Simulation summary

| Crystal | Space group | System | Functional | Remark | Result | lab value |
|---|---|---|---|---|---|---|
| Sr$_{2}$Ge$_{3}$Se$_{8}$ | C2/m, #12 | pressurized to 4 GPa | PET-OMAD-S (machine-learned potential) | - | volume 24 Å³/atom | - |
| NbPt6Sn | P4/mmm | - | AM05 | doubtful: it includes the strain energy of another functional's geometry | formation energy -0.5 eV/atom | - |
| LuGeNO$_{2}$ | Imma, #74 | - | TM | - | electron effective mass 0.66 m_e | - |
| SnInLa$_{4}$Ge$_{4}$ | P4/m, #83 | - | DFT-r2SCAN | - | volume 26 Å³/atom | - |
| AlAgY | P$\bar{6}$2m, #189 | - | N12 | - | volume 21 Å³/atom | - |
| PtTaSe$_{2}$Te$_{2}$ | - | two-dimensional structure | DFT-PBEsol | doubtful | work function 4.4 eV | - |
| PbHgAg$_{2}$S$_{2}$Te$_{2}$ | C2, #5 | +2% uniaxial deformation along [010] | DFT-r2SCAN | - | longest distance from Pb to its first shell of neighbours 2.901 Å; mean transverse strain -0.835 % | - |
| Ti2ZrMoSe8 | C2/m | - | DFT (LDA) | - | magnetic moment 0.1 μB/atom | - |
| C$_{6}$H$_{4}$BrNO | P2$_{1}$/c, #14 | pressurized to 2 GPa | rVV10 | - | volume 11 Å³/atom | C6H4BrNO (P21/c) at ambient pressure: volume 12.52 Å³/atom (290 K, diffraction) |
| InCaNaF$_{6}$ | P3, #143 | - | DFT-PBEsol | - | electron effective mass 0.56 m_e | - |
| SnZnSe2 | P63mc | - | vdW-DF-cx | doubtful | electron effective mass 0.17 m_e | - |
| Bi$_{2}$Zn$_{2}$KCs | P$\bar{3}$m1, #164 | - | BLYP | - | lowest optical phonon at the zone centre (negative if imaginary) 23.33 cm⁻¹ | - |
| Al$_{5}$Cu$_{3}$NiRh | P4mm, #99 | - | DFT-PBEsol | - | volume 13 Å³/atom | - |
| CoRuSi$_{4}$ | R$\bar{3}$m, #166 | pressurized to 20 GPa | DFT-r2SCAN | - | lattice constant a 3.660 Å; lattice constant c 38.88 Å; density 6.016 g/cm³; mean distance to the nearest neighbour 2.265 Å; shortest distance from Si to its first shell of neighbours 2.182 Å; longest distance from Si to its first shell of neighbours 2.602 Å | - |
| Au$_{2}$SrGeS$_{2}$Se$_{2}$ | P2$_{1}$2$_{1}$2, #18 | P21212-ordered, unlike-pair fraction 54% | WC | doubtful: it includes the strain energy of another functional's geometry | energy relative to the C2 order -1.385 meV/atom | - |
| PdPt$_{5}$ | P4/mmm, #123 | - | DFT-HSE06 | - | density of states within about 0.2 eV of the Fermi level 1.250 states/eV per atom | - |
| Mo$_{4}$WSi$_{3}$ | I4/mcm, #140 | - | LAK | - | density of states within about 0.4 eV of the Fermi level 0.593 states/eV per atom | - |
| Mo$_{2}$SnS$_{5}$Te | P3m1, #156 | - | HSE06+D3(BJ) | doubtful: it includes the strain energy of another functional's geometry | formation energy -0.6 eV/atom | - |
| RuTiTa$_{6}$ | I4/mmm, #139 | - | DFT-r2SCAN | - | volume 17 Å³/atom | - |
| GaB$_{4}$P$_{4}$Sb | Imm2, #44 | - | MACE-MPA-0 (machine-learned potential) | - | volume 14 Å³/atom | - |
| ScSbSe$_{3}$ | P2$_{1}$/m, #11 | biaxially strained by +1.6% in the (001) plane | HSE06+D3 | - | electron effective mass 0.59 m_e | - |
| SnCu$_{2}$AgSe$_{4}$ | I$\bar{4}$2m, #121 | - | DFT-PBEsol | - | volume 23 Å³/atom | - |
| Ni$_{2}$Co$_{4}$WMo | Cmmm, #65 | +2.4% biaxial strain parallel to (010), zero out-of-plane strain | HSE12+SOC | - | calculated band gap 0.0 eV | - |
| Ni$_{5}$GeSi | P4/mmm, #123 | biaxially strained by +1% in the (110) plane | DFT-PBEsol | - | density of states within about 0.2 eV of the Fermi level 0.257 states/eV per atom; energy relative to the unstrained cell 2.348 meV/atom; mean in-plane stress, positive in tension 3.317 GPa | - |